DFT results

At the HSE level, antiferroelectric orthorhombic lead hafnate shows a computed min. direct gap of 3.91 eV. As measured, PbHfO3 (Pbam) has a band gap of 3.4 eV (perovskite, optical measurement).
At the HSE level, triclinic niobium pentabromide (NbBr<sub>5</sub>) (P-1) shows a computed min. direct gap of 2.72 eV.
According to CAM-B3LYP, bismuthinite (Bi2S3) (Pnma) (on the r2SCAN+rVV10 structure) has a computed min. direct gap of 4.39 eV. When Bi2S3 (Pnma) is measured, the smallest direct gap is 1.7 eV (electrodeposited film).
According to r²SCANh, altaite (lead telluride) has a computed min. direct gap of 1.41 eV. In experiments on PbTe (Fm-3m), the smallest direct gap is 0.32 eV (rocksalt, 300 K).
According to PBE0, orthorhombic antimony sulfobromide (SbSBr) (Pnma) (on the r2SCAN+rVV10 structure) has a computed min. direct gap of 3.23 eV. Measurements on SbSBr (Pnma) find a band gap of 2.22 eV.
At the r²SCAN-L level, orthorhombic germanium disulfide shows a computed min. direct gap of 2.63 eV.
At the DD-r²SCANH with spin-orbit coupling level, monoclinic K<sub>3</sub>Ta<sub>2</sub>AsSe<sub>11</sub> (Cc) (on the r2SCAN+rVV10 structure) shows a computed min. direct gap of 2.25 eV.
At the LC-ωPBE level, Pb7Bi4Se13 (C2/m) (on the r2SCAN+rVV10 structure) shows a computed min. direct gap of 4.67 eV. When it is measured, the optical gap is 0.23 eV (at an unstated temperature, by diffuse reflectance).
At the RPBE level, γ-silver tungstate shows a computed min. direct gap of 1.80 eV. When it is measured, the band gap is 3.21 eV (powder, diffuse reflectance).
At the HSE06+D3 level, tetragonal lanthanum oxytelluride (La<sub>2</sub>O<sub>2</sub>Te) (I4/mmm) shows a computed min. direct gap of 3.09 eV.
At the r²SCAN level, rhombohedral silver tantalate (R3c) shows a computed min. direct gap of 2.39 eV.
At the PBE0 level, cristobalite-type boron phosphate shows a computed min. direct gap of 10.41 eV.
According to r²SCAN+D3, Tl2Hg3S4 (C2/c) has a computed min. direct gap of 2.04 eV.
According to B3LYP, monoclinic K<sub>3</sub>CdB<sub>5</sub>O<sub>10</sub> (P2<sub>1</sub>/c) (remark: it relaxed far from the starting structure) has a computed min. direct gap of 5.62 eV.
According to HSEsol, wurtzite magnesium telluride (P6<sub>3</sub>mc) has a computed min. direct gap of 3.28 eV. Measurements on it find a band gap of 3.49 eV (β, wurtzite, direct).
At the LDA level, delafossite copper aluminum oxide (R-3m) shows a computed min. direct gap of 2.54 eV.